Simulation summary

hybrid DFT (HSE06) gives Zn$_2$PCl (Pna2$_1$) a cell volume per atom of 23 Å³/atom.
DFT (r2SCAN) gives LiAgCuMg$_4$In$_2$AlS$_{10}$ (P1) a cell volume per atom of 22 Å³/atom.
r2SCAN+rVV10 gives Rb3TaTe4 (I-43m) a cell volume per atom of 42 Å³/atom.
DFT (r2SCAN) predicts that Na$_2$AlWO$_5$F (Imma) has a cell volume per atom of 12 Å³/atom.
r2SCAN+rVV10 predicts that K2Ba3Hf2O5ClF5 (P4mm) has a cell volume per atom of 17 Å³/atom.
r2SCAN+rVV10 gives In13Ga3Sb22 (P3m1) a cell volume per atom of 33 Å³/atom.
r2SCAN+rVV10 gives Ac2TeSe (R-3m) a cell volume per atom of 34 Å³/atom.
r2SCAN+rVV10 gives Cs$_2$S$_4$O$_{13}$ (P$\bar{1}$) a cell volume per atom of 16 Å³/atom.
r2SCAN+D4 predicts that Cd(NH$_3$)$_2$F$_2$ (C2/m) has a cell volume per atom of 9 Å³/atom.
DFT (r2SCAN) predicts that KSc$_3$Zr$_2$S$_6$ (R$\bar{3}$m) has a cell volume per atom of 19 Å³/atom.
r2SCAN+rVV10 gives LiMgMnIn$_{13}$GaAs$_{16}$ (P1) a cell volume per atom of 27 Å³/atom.
r2SCAN+D4 gives Lu$_2$Ge$_2$Se$_5$ (P$\bar{3}$m1) a cell volume per atom of 25 Å³/atom.
r2SCAN+rVV10 gives CsCu$_3$S$_4$ (I$\bar{4}$2m) a cell volume per atom of 21 Å³/atom.
DFT (r2SCAN) predicts that Mg$_4$Ti$_3$N$_6$ (R$\bar{3}$m) has a cell volume per atom of 11 Å³/atom.
r2SCAN+rVV10 gives ZnGa2SiAs4 (P-42m) a cell volume per atom of 22 Å³/atom.
DFT (r2SCAN) predicts that SrCe$_2$O$_4$ (P6$_3$/mmc) has a cell volume per atom of 16 Å³/atom.
DFT (r2SCAN) gives AgCuVO$_4$ (Pnma) a cell volume per atom of 12 Å³/atom.
DFT (r2SCAN) gives K$_2$Ba$_5$Mg$_3$H$_{18}$ (R$\bar{3}$m) a cell volume per atom of 16 Å³/atom.
Experiment gives V2O3 (R-3c) a volume of 9.86 Å³/atom (diffraction). DFT (r2SCAN) gives V2O3 (Ia-3) a cell volume per atom of 10 Å³/atom.
DFT (PBEsol) gives Bi$_2$Mg$_4$O$_9$ (P$\bar{3}$c1) a cell volume per atom of 12 Å³/atom.
Experiment gives PbO (P4/nmm) a volume of 19.83 Å³/atom (295 K, diffraction). DFT (r2SCAN) gives PbO (I4/mmm) a cell volume per atom of 25 Å³/atom.
r2SCAN+D4 predicts that GaGe$_2$Si$_{15}$Te$_2$ (Cmc2$_1$) has a cell volume per atom of 22 Å³/atom.
r2SCAN+U predicts that Sr$_5$V$_3$O$_{13}$ (P$\bar{3}$) has a cell volume per atom of 15 Å³/atom.
DFT (r2SCAN) predicts that PdAl5F18 (P-1) has a cell volume per atom of 11 Å³/atom.